First-principles data

When LaTeCl [Pnma] is calculated with DFT-PBE, the calculated band gap is 0.89 eV. When ordered CoNiSi$_{0.5}$Ge$_{1.5}$ [P1] (2:2 superlattice) is calculated with DFT-PBEsol, the density of states within about 0.4 eV of the Fermi level is 0.371 states/eV per atom. When Ti$_{2}$AlC MAX phase [P6$_{3}$/mmc] is calculated with MACE-MPA-0 (machine-learned potential), the volume is 13.8 Å³/atom. We ran HSE06@PBE on an atomically thin sheet of tungsten(IV) sulfide and found that its calculated band gap is 2.47 eV. We ran DFT (LDA) on an atomically thin sheet of vanadium(IV) telluride (bilayer, 180° twist, Te above a hollow site) and found that its largest spin moment on one atom is 0.716 μB. When NiIr [Pmmm] (3:3 superlattice) is calculated with DFT-PBE, the mean distance from Ni to its 12 nearest neighbours is 2.603 Å. When InAl2As2Bi [P3m1] is calculated with DFT-PBEsol, the calculated band gap is 0.00 eV. When an atomically thin sheet of ordered In$_{0.5}$Ga$_{0.5}$Te (parallel-stacked bilayer with Te in the hollow position) is calculated with PBEsol+D4 (remark: doubtful), the ionization energy is 4.72 eV. When SnPbS2 (teallite, Pnma) is measured, the density is 6.501 g/cm³. We ran rev-vdW-DF2 on SnPbS$_{2}$ [P2$_{1}$/m] (4:4 superlattice) and found that its density is 6.330 g/cm³, its mean distance to the nearest neighbour is 2.721 Å, its lattice constant a is 4.262 Å, its lattice constant b is 4.125 Å, its lattice constant c is 23.32 Å and its β of the conventional cell is 93.54 °. We ran DFT-PBEsol on SnPbCSi [Pm] (4:4 superlattice) and found that its density of states within about 0.4 eV of the Fermi level is 0.221 states/eV per atom. We ran DFT (LDA) on Mg$_{2}$RbAgF$_{6}$ [P4/mmm] (1:1 superlattice) and found that its mean electron effective mass is 0.61 m_e. In experiments on SiS2 (Ibam), the formation enthalpy is -250.6 kJ/mol (298 K). We ran r2SCAN+rVV10 on orthorhombic silicon(IV) sulfide [Ibam] (remark: doubtful: it includes the strain energy of another functional's geometry) and found that its formation energy is -0.81 eV/atom. Experimentally, Fe (Im-3m) has a saturation moment per atom of 2.2 μB (bcc). We ran WC on bcc elemental iron [Im-3m] and found that its net magnetic moment is 2.15 μB/atom. When HfTiC2 [C2/m] is calculated with PET-OMat-S (machine-learned potential), the elastic Debye temperature is 608.7 K. When an atomically thin sheet of cuprous iodide (double layer, interlayer rotation 180°, I–I eclipsed across the interface) is calculated with HSE03, the ionization energy is 5.40 eV. We ran revPBE on ordered Hf$_{0.5}$Ti$_{0.5}$GeSi [P2] (2:2 superlattice) and found that its density of states within about 0.4 eV of the Fermi level is 0.352 states/eV per atom. When In2Al2AsPSb2 [Pmm2] (1 + 1 superlattice) is calculated with PET-MAD-S 1.6 (machine-learned potential), the shear modulus (Hill average) is 26.97 GPa and the Young's modulus (Hill average) is 69.68 GPa. When CsCdBr3 (P63mc) is measured, the volume is 34.87 Å³/atom (293 K, diffraction). We ran DFT-PBEsol on CsNiCl3-type cesium cadmium tribromide and found that its volume is 33.7 Å³/atom. When TiNbCuRuAl$_{4}$ [P-4m2] (2:2 superlattice) is calculated with revPBE, the volume is 15.5 Å³/atom. When Hf2SnSiO8 [P-1] (1 + 1 superlattice) is calculated with DFT-PBE, the mean distance from Si to its 6 nearest neighbours is 1.855 Å. We ran DFT (LDA) on Na2SiO3 [Cmc21] and found that its calculated band gap is 4.00 eV. In the lab, YMnO3 (hexagonal, P63cm) shows a saturation moment per atom of 0.04 μB (in a saturating field, average per Mn over oxygen-deficient strained film on Al2O3 with coexisting ferromagnetic and antiferromagnetic regions, SQUID magnetometry). We ran DFT (LDA) on paraelectric hexagonal yttrium manganate and found that its net magnetic moment is 0.77 μB/atom. When an atomically thin sheet of stannic sulfide (double layer, interlayer rotation 180°, S–S eclipsed across the interface) is calculated with HSE06+D3(BJ), the electron affinity is 5.02 eV. When ordered In$_{0.5}$Ga$_{0.25}$Al$_{0.25}$As [Pmm2] is calculated with PW91 (remark: doubtful: the gap is so narrow that the bands may be crossed or inverted), the calculated band gap is 0.03 eV. When Pb2Cd2Se2TeS [Pc] (2 + 2 superlattice) is calculated with DFT-PBEsol, the calculated band gap is 0.30 eV. We ran DFT (LDA) on Ta$_{3}$CN$_{2}$ [P-6m2] and found that its formation energy is -1.35 eV/atom. When PtPdSiGe [Pmc2$_{1}$] (1:1 superlattice) is calculated with DFT-PBE, the density is 10.45 g/cm³, the mean distance to the nearest neighbour is 2.483 Å, the lattice constant a is 3.620 Å, the lattice constant b is 6.183 Å, the lattice constant c is 5.711 Å and the mean distance from Si to its 8 nearest neighbours is 2.666 Å. Measurements on HfN (Fm-3m) find a formation enthalpy of -374 kJ/mol (298 K). When rock-salt hafnium(III) nitride is calculated with SevenNet-l3i5 (machine-learned potential), the formation energy is -1.79 eV/atom. We ran rev-vdW-DF2 on an atomically thin sheet of tantalum disulphide and found that its formation energy is -1.10 eV/atom. We ran DFT-PBEsol on Mo$_{2}$Co$_{3}$Pt$_{3}$ [P-4m2] and found that its density of states within about 0.4 eV of the Fermi level is 1.257 states/eV per atom, its spin polarisation near the Fermi level is 7.21 % and its largest spin moment on one atom is 0.884 μB. We ran MACE-MPA-0+D3(BJ) (machine-learned potential) on TiSiC$_{2}$ [P6$_{3}$mc] and found that its shear modulus (Hill average) is 54.51 GPa, its Young's modulus (Hill average) is 148.4 GPa, its elastic constant C11 is 292.1 GPa, its elastic constant C12 is 189.5 GPa, its elastic constant C13 is 108.1 GPa and its elastic constant C33 is 244.2 GPa. When ordered Al$_{0.5}$In$_{0.25}$Ga$_{0.25}$P$_{0.5}$As$_{0.5}$ [R3m] (1:1 superlattice) is calculated with GFN1-xTB (tight binding), the volume is 22.9 Å³/atom.